{"compound": "rhombohedral Ge₅SiN₈", "space_group": "R3̄m", "system": "+2.25% equibiaxial strain in (112̄0), other strain components zero", "method": "DFT (LDA)", "computed smallest valence-to-conduction band gap at the same k-point [eV]": 1.502}
{"compound": "TaNbO5", "space_group": "P21/m", "system": "at 8 GPa", "method": "DFT (LDA)", "computed smallest valence-to-conduction band gap at the same k-point [eV]": 2.411}
{"compound": "cubic potassium hexabromoselenate", "space_group": "Fm3̄m", "method": "HSE06@PBE", "computed smallest valence-to-conduction band gap at the same k-point [eV]": 2.738}
{"compound": "La2ScAlO6", "space_group": "R-3", "system": "on the lattice of La2LuAlO6", "method": "DFT-HSE06", "computed smallest valence-to-conduction band gap at the same k-point [eV]": 6.185}
{"compound": "ferroelectric orthorhombic hafnium oxide", "method": "DFT-PBE", "computed smallest valence-to-conduction band gap at the same k-point [eV]": 4.580, "expt.": "HfO2 (monoclinic, P21/c): smallest direct gap 5.61 eV (powder, 300 K, diffuse reflectance)"}
{"compound": "hexagonal BiNbC₂", "space_group": "P6₃mc", "method": "WC", "computed smallest valence-to-conduction band gap at the same k-point [eV]": 1.182}
{"compound": "orthorhombic CaSrTi₂O₆", "space_group": "Amm2", "system": "-3% equibiaxial strain in (001), other strain components zero", "method": "r2SCAN+D3(BJ)-ATM", "computed smallest valence-to-conduction band gap at the same k-point [eV]": 2.857}
{"compound": "monoclinic GeSi₃O₈", "space_group": "C2/m", "system": "+2% axial strain along [001] at fixed cross-section", "method": "DFT-HSE06", "computed smallest valence-to-conduction band gap at the same k-point [eV]": 5.588}
{"compound": "cubic perovskite lithium barium fluoride", "method": "GW (G0W0@PBE)", "computed smallest valence-to-conduction band gap at the same k-point [eV]": 9.836, "expt.": "optical gap 10.08 eV (single crystal, VUV absorption edge)"}
{"compound": "hexagonal CsBa₂PI₂", "space_group": "P6̄m2", "system": "+1.12% shear, axes [0001] and [112̄0]", "method": "optB86b-vdW", "computed smallest valence-to-conduction band gap at the same k-point [eV]": 1.277}
{"compound": "orthorhombic SnHfO₄", "space_group": "Cmmm", "system": "at the lattice parameters of SnGeO₄", "method": "GW (G0W0@PBE)", "computed smallest valence-to-conduction band gap at the same k-point [eV]": 5.130}
{"compound": "Bi₄S₃Te₃", "system": "2D form", "method": "DFT-PBE", "computed smallest valence-to-conduction band gap at the same k-point [eV]": 0.778}
{"compound": "zinc-blende tin carbide", "space_group": "F4̄3m", "method": "DFT-HSE06", "remark": "doubtful: the pseudopotential, basis or grid may have caused an error", "computed smallest valence-to-conduction band gap at the same k-point [eV]": 2.596}
{"compound": "SnGeSe₄", "system": "2D form, both in-plane lattice constants changed by -2.4%", "method": "DFT-PBE", "remark": "doubtful: the gap is so narrow that the bands may be crossed or inverted", "computed smallest valence-to-conduction band gap at the same k-point [eV]": 0.287}
{"compound": "orthorhombic Pb₂SnTiS₆", "space_group": "Amm2", "method": "HSEsol", "computed smallest valence-to-conduction band gap at the same k-point [eV]": 2.197}
{"compound": "monoclinic ZrSn₂N₄", "space_group": "P2₁/m", "system": "external pressure of 5 GPa", "method": "PBE0@PBE", "computed smallest valence-to-conduction band gap at the same k-point [eV]": 2.970}
{"compound": "tetragonal scandium niobate", "space_group": "P4̄m2", "method": "DFT-PBE", "computed smallest valence-to-conduction band gap at the same k-point [eV]": 2.228, "expt.": "ScNbO4 (P2/c): optical gap 4.8 eV (from a fit with excitons, not a Tauc plot, at room temperature, by diffuse reflectance, on a powder)"}
{"compound": "hexagonal La2O3", "space_group": "P-3m1", "system": "+2% uniaxial strain along [0001]", "method": "GW (G0W0@PBEsol)", "computed smallest valence-to-conduction band gap at the same k-point [eV]": 5.617, "expt.": "La2O3 (C-form, Ia-3): optical gap 5.6 eV (film, onset of strong absorption, UV absorption edge)"}
{"compound": "monoclinic Ag₅Cl₄Br", "space_group": "C2/m", "system": "(001)-plane biaxial strain: -1.5%", "method": "DFT-PBEsol", "computed smallest valence-to-conduction band gap at the same k-point [eV]": 0.865}
{"compound": "AlBN2", "space_group": "P-6m2", "method": "GW (G0W0@PBEsol)", "computed smallest valence-to-conduction band gap at the same k-point [eV]": 3.988}
{"compound": "monoclinic Y₂GeSiO₇", "space_group": "Cm", "system": "(010)-plane biaxial strain: +0.5%", "method": "DFT (LDA)", "computed smallest valence-to-conduction band gap at the same k-point [eV]": 4.204}
{"compound": "MoS2", "system": "sheet, on the lattice of MoSe2", "method": "DFT (LDA)", "computed smallest valence-to-conduction band gap at the same k-point [eV]": 1.427}
{"compound": "monoclinic LuGa₃O₆", "space_group": "Cm", "system": "(010)-plane biaxial strain: +2.4%", "method": "PW91", "computed smallest valence-to-conduction band gap at the same k-point [eV]": 1.927}
{"compound": "monoclinic Ge₈SSe₇", "space_group": "Pm", "system": "(001)-plane biaxial strain: -2.4%", "method": "DFT (LDA)", "computed smallest valence-to-conduction band gap at the same k-point [eV]": 0.471}